Simulation summary

Within SevenNet-l3i5 (machine-learned potential), NaCl-type SnS is found to have an atomic volume of 25.0 Å3/atom. Measurements on it find a volume of 24.39 Å³/atom (diffraction).
Within LDA, a sheet of nickel bromide (NiBr2) [#166] (3-layer slab) is found to have an ionisation energy of 6.04 eV.
Mn replacing Ni (Mn_Ni) in intermetallic CoPdNi [#156] (dopant: Mn, 25%) was studied in r2SCAN, where its N(E) within ~0.4 eV of EF equals 0.882 states/eV per atom, its spin polarisation near the Fermi level equals -68.65 %, its total spin moment ms of the cell equals 14.95 Bohr magnetons and its largest local magnetic moment (spin contribution) equals 3.787 Bohr magnetons.
The (010) face of intermetallic CoAgCu3 [#44] (7.3 Å thick film) was studied in PBE, where its average distance from each atom to its closest neighbor equals 2.537 Å, its z_max − z_min of the slab's atomic positions equals 5.783 Å and its minimum distance between any two atoms equals 2.479 Å.
Within PBE+D3(BJ), a sheet of 1T-HfS2 (5-layer slab) is found to have an energy of cleavage of 0.43 J/m².
Within MACE-MPA-0 (machine-learned potential), a neutral O vacancy defect (Vac_O) (site 4 of 5) in In2GeSiO7 [#8] (33-atom host supercell, chemical potentials taken from the elemental phases) is found to have a ΔEf of 5.17 eV.
Within PBEsol, the (010) face of ordered AlP0.4As0.6 [#8] (7.9 Å thick film) is found to have an ionisation energy of 5.54 eV.
The (11-20) face of intermetallic CaCu2ZrSn2 [#160] (9.0 Å thick film) was studied in MACE-MPA-0 (machine-learned potential), where its surface energy per unit area equals 1.06 J/m².